MACE-MPA-0 (machine-learned potential) predicts that VCrB7C (space group Pm, No. 6) has a lowest ω_opt(Γ) (< 0 if imaginary) of 186.3 cm^-1.
DFT (PBEsol) predicts that NiAs-type titanium arsenide ((0001) biaxial strain, ε = -0.8%) (remark: without LO-TO splitting) has a highest optical phonon frequency at Γ of 289 cm^-1.
As measured, Al2Cu (I4/mcm) has a Poisson's ratio of 0.34 (4.2 K, ultrasonic pulse-echo) and a Debye temperature of 402 K (single crystal, from elastic constants, pulse-echo-overlap elastic constants at 4.2 K). DFT (r2SCAN) gives fluorite-type Al2Cu (space group Fm-3m) a second-order elastic constant C44 of 70.80 GPa, a polycrystalline Poisson's ratio ν (Hill average) of 0.251, a polycrystalline P-wave velocity of 6.801 km s⁻¹, a polycrystalline transverse sound velocity of 3.922 km s⁻¹ and a Debye characteristic temperature from elastic data of 517.8 K.
DFT (PBEsol) gives Ga3Al3P5As (space group P3m1) (+0.5% biaxial strain in the (0001) plane) a directionally averaged hole effective mass (harmonic mean) of 0.330 mₑ, an energy relative to the unstrained structure of 0.540 meV/atom and a mean in-plane normal stress in the tension-positive convention of 0.930 GPa.
Experimentally, Ge (P63/mmc) has a = 3.986, c = 6.577 Å (nanostructure, synchrotron X-ray diffraction). Experimentally, unstrained Ge (diamond type, Fd-3m) has a density of 5.35 g/cm³. DFT (PBE) predicts that hexagonal-diamond germanium (space group P6_3/mmc, No. 194) (+2% [11-20] uniaxial strain) has a lattice parameter a of 4.064 Å, a c-axis lattice parameter of 6.674 Å, a volumetric mass density of 4.995 g/cm^3, a ⟨dNN⟩ of 2.492 Å, a smallest first-neighbour distance of germanium of 2.492 Å and a distance from Ge to its farthest first-shell neighbor of 2.507 Å.
DFT (PBEsol) gives TiNiSi4 (space group R-3m, No. 166) a volume per atom of 14.4 Å³/atom.
PBE+D3(BJ) gives AlB7N8 (space group P-6m2) a volume per atom of 9.7 Å³/atom.
DFT (r2SCAN) predicts that TaOS (space group Cmmm, No. 65) has a ΔHf of -1.88 eV atom⁻¹.
DFT (PBE) predicts that willemite-II Si3N4 (space group I-43d) (remark: doubtful) has a directionally averaged hole effective mass (harmonic mean) of 1.356 mₑ.
DFT (PBE) gives ordered Hf0.25Ti0.75O2 (space group P2/m, No. 10) a lattice parameter a of 4.690 Å, a cell parameter along the b axis of 3.046 Å, a c-axis lattice parameter of 9.386 Å, a volumetric mass density of 5.575 g/cm^3, a ⟨dNN⟩ of 1.990 Å and an angle β between the conventional lattice vectors a and c of 90.14 deg.
PET-OMat-S (machine-learned potential) predicts that Ba2HfO4 (space group I4/mmm, No. 139) (-2% [001] uniaxial strain) (remark: without LO-TO splitting) has a highest optical phonon frequency at Γ of 560 cm^-1.
PET-OMAD-S (machine-learned potential) predicts that ordered Sn0.5Ge0.5S1.5Se0.5 (space group Ima2, No. 46) has a volume per atom of 21.8 Å³/atom.
PET-MAD-S 1.6 (machine-learned potential) predicts that ordered Hf0.5Zr0.5O2 (space group Pc, No. 7) ((001) biaxial strain, ε = -1.5%) has a volume per atom of 11.0 Å³/atom.
PET-OMat-S (machine-learned potential) predicts that IrCo7 (space group P-6m2, No. 187) has a volume per atom of 11.5 Å³/atom.
DFT (LDA) predicts that ordered ZrSi0.5Ge0.5 (space group Pmmm, No. 47) has a volume per atom of 17.9 Å³/atom.
DFT (PBEsol) predicts that Cu2ZnSnO4 (space group P-3m1, No. 164) ((0001) biaxial strain, ε = +2.25%) has a volume per atom of 13.4 Å³/atom.